We ran LDA on Ga2Te3 (Cc) and found that its computed E_gap is 0.51 eV. Measurements on Ga2Te3 (sphalerite, F-43m) find a band gap of 1.35 eV (298 K).
When InAlGa2O6 (Cm) is calculated with HSE, the computed E_gap is 4.07 eV.
When Fe3Si (Fm-3m) (-1.6% uniaxial strain along [001]) is calculated with LDA+SOC, the net spin moment is 1.20 μB per atom. As measured, unstrained Fe3Si (Fm-3m) has a saturation moment per atom of 1.2 μB (saturation magnetization).
We ran HSE on Ba₂YZrO₆ (C2/m) and found that its computed E_gap is 0.00 eV.
We ran r²SCAN on BaB₂GeO₆ (R3̄) and found that its length of lattice vector a is 4.852 Å, its unit-cell parameter c is 17.27 Å, its density ρ is 4.636 g/cm3, its mean nearest-neighbor separation is 1.560 Å, its minimum first-shell distance around B is 1.376 Å and its longest B bond length in the first coordination shell is 1.376 Å.
We ran r²SCAN on K₂TlTaSe₄ (I4̄2m) (-3.6% equibiaxial strain in (001)) and found that its strain perpendicular to the (001) plane is 1.112 %.
We ran MACE-MPA-0 (machine-learned potential) on ScInAl₂N₄ (C2/m) and found that its volume is 10.3 Å³ per atom.
We ran r²SCAN on Li₃Sc₃Ag₃Al₂Ga (Imm2) (-1% equibiaxial strain in (001)) and found that its wavenumber of the lowest-lying optical phonon at the Brillouin zone centre (negative if imaginary) is 77.32 cm⁻¹.
We ran optB86b-vdW on LaAg₃Ga (I4mm) (remark: doubtful: it includes the strain energy of another functional's geometry) and found that its formation energy per atom is -0.27 eV per atom.
When Pd₃TeS₃Se₂ (P3m1) is calculated with HSE06+D3(BJ), the electronic density of states near the Fermi level (within about 0.2 eV) is 0.281 states/eV per atom.
When HfIrRhIn (I-4m2) is calculated with rSCAN, the formation energy per atom is -0.83 eV per atom.
We ran vdW-DF-cx on HfAlC₂ (P4/mmm) (+2.4% strain applied along the [001] axis) and found that its volume is 11.5 Å³ per atom.